DFT results

crystal & symmetry & case & functional & remark & result & observed \\
\hline
Al$_{3}$MnTa$_{2}$ & P6$_{3}$/mmc, hexagonal & - & r2SCAN & - & RMS Fermi velocity v$_{F}$,rms 2.52 10⁵ m/s; plasma energy along the a direction 2.04 eV; plasma frequency along the b axis 2.04 eV; ħω_p,c 2.57 eV & - \\
Hf$_{3}$Sr$_{8}$Ge$_{5}$O$_{24}$ & I4/mmm, tetragonal & (211) face & r2SCAN & - & surface energy γ 1.6 J m⁻² & - \\
SbO$_{5}$As & P2$_{1}$2$_{1}$2$_{1}$, orthorhombic & - & HSE06 & - & theoretical min. direct gap 4.09 eV; theoretical electronic band gap E$_{g}$ with SOC included 4.07 eV & - \\
Ba$_{3}$Ge$_{2}$Si$_{2}$Te & Cm, monoclinic & - & DD-r2SCANH with spin-orbit coupling & - & theoretical E$_{gap}$ 1.5 eV & - \\
CaNiO3 & Pnma & - & r2SCAN & - & E$_{form}$ -1.9 eV per atom & - \\
La$_{2}$O$_{5}$C & C2/c, monoclinic & (31$\bar{2}$) face & r2SCAN+rVV10 & - & ionisation energy I at the semilocal level 5.61 eV; semi-local DFT electron affinity (EA) 1.31 eV & - \\
TeO$_{2}$ & Ia$\bar{3}$, cubic & - & r2SCAN+rVV10 & - & mass per unit volume 5.78 g/cc; energy of cohesion 3.78 eV per atom & TeO2 (P41212): cohesive energy = 3.57 eV per atom (heats of formation); TeO2 (tetragonal 422, P41212): density = 5990 kg/m³ \\
Ba2Sr4Hf3O10S2 & I4/mmm & - & r2SCAN & - & net magnetic moment μ 0.0 μ_B/atom & - \\
BiKOTe & P4/nmm, tetragonal & - & HSE06 & - & theoretical min. direct gap 1.12 eV; theoretical electronic band gap E$_{g}$ with SOC included 0.54 eV; mass per unit volume 6.48 g/cc; energy above the convex hull of competing phases 202 meV atom⁻¹ & - \\
LiLuO2 & I41/amd & - & r2SCAN & - & bulk modulus K 112 GPa & - \\
LaRuSi2 & Cmcm & (150) surface & r2SCAN & - & surface energy γ 1.3 J m⁻² & - \\
Sm18Si4As17 & R-3m & - & r2SCAN & - & E$_{form}$ -1.6 eV per atom & - \\
Al$_{5}$As$_{3}$SeS$_{2}$ & Pmc2$_{1}$, orthorhombic & - & r2SCAN+rVV10 & - & net magnetic moment μ 0.0 μ_B/atom & - \\
Sc$_{7}$GaAs$_{8}$O$_{32}$ & P$\bar{4}$m2, tetragonal & - & r2SCAN & - & E$_{form}$ -2.3 eV per atom & - \\
LiBO2 & P3121 & - & r2SCAN & - & E$_{form}$ -2.4 eV per atom & LiBO2 (P21/c): formation enthalpy = -1032.2 kJ/mol (298.15 K) \\
ZrIrAs & P63mc & (10-10) surface & r2SCAN & - & surface energy γ 1.8 J m⁻² & - \\
Pb$_{2}$RhRuSc$_{4}$ & P4/mmm, tetragonal & - & r2SCAN & - & volume 20 Å³/atom & - \\
protoenstatite (MgSiO$_{3}$) & - & - & a search for surface states (r2SCAN) & - & theoretical total extent of surface states into the band gap 0.60 eV; theoretical in-gap extent of occupied surface states above the bulk VBM 0.56 eV; theoretical extent of unoccupied surface states into the band gap 0.04 eV & - \\
Sr2ZnP2 & Cmc21 & - & r2SCAN+rVV10 & - & net magnetic moment μ 0.0 μ_B/atom & - \\
CsTa2Se4 & P-6m2 & - & r2SCAN & - & bulk modulus K 45 GPa & - \\
Mg$_{2}$SrAs$_{2}$ & P$\bar{3}$m1, trigonal & - & r2SCAN+rVV10 & - & mass per unit volume 3.83 g/cc; energy above the convex hull of competing phases -130 meV atom⁻¹; energy of cohesion 3.50 eV per atom & - \\
RuMg$_{2}$Sr$_{3}$O$_{3}$ & P4/nmm, tetragonal & - & r2SCAN & - & mass per unit volume 5.00 g/cc; energy above the convex hull of competing phases 106 meV atom⁻¹; energy of cohesion 4.55 eV per atom; total density of states (TDOS) at E$_{F}$ 0.12 per eV per atom & - \\
Zn$_{7}$GeS$_{12}$H$_{12}$Cl$_{4}$ & C2, monoclinic & (100) face & r2SCAN & - & surface energy γ 0.2 J m⁻² & - \\
WCrO$_{6}$ & P2$_{1}$/c, monoclinic & (100) face & HSE06, as a correction to r2SCAN+rVV10 & the crystal distorts in a learned potential & IP (HSE06) 9.69 eV; EA (HSE06, most stable surface) 6.30 eV & - \\
W$_{4}$In$_{3}$N$_{6}$ & P$\bar{6}$m2, hexagonal & - & r2SCAN+rVV10 & - & net magnetic moment μ 0.0 μ_B/atom & - \\
IrVSi & F$\bar{4}$3m, cubic & - & HSE06 & - & theoretical min. direct gap 1.99 eV; theoretical electronic band gap E$_{g}$ with SOC included 1.08 eV & - \\
Nd15Bi2O4(AsO4)15 & P1 & - & r2SCAN & - & E$_{form}$ -2.4 eV per atom & - \\
Re$_{4}$Zn$_{3}$Si$_{5}$O$_{6}$N$_{10}$ & R3m, rhombohedral & (11$\bar{2}$0) face & PBEsol & - & surface energy γ 2.2 J m⁻² & - \\
HfBe$_{2}$N$_{2}$ & P6$_{3}$/mmc, hexagonal & (0001) face & r2SCAN & - & ionisation energy 2.9 eV & - \\
MoO$_{3}$ & P2/c, monoclinic & - & r2SCAN+U & - & volume 14 Å³/atom & MoO3 (Pnma): volume = 12.69 Å³/atom (diffraction) \\
Sc$_{6}$B$_{8}$NF & P3m1, trigonal & - & r2SCAN & - & bulk modulus K 174 GPa & - \\
Al$_{2}$Cu$_{3}$Ca & Pnma, orthorhombic & - & r2SCAN & - & volume 17 Å³/atom & - \\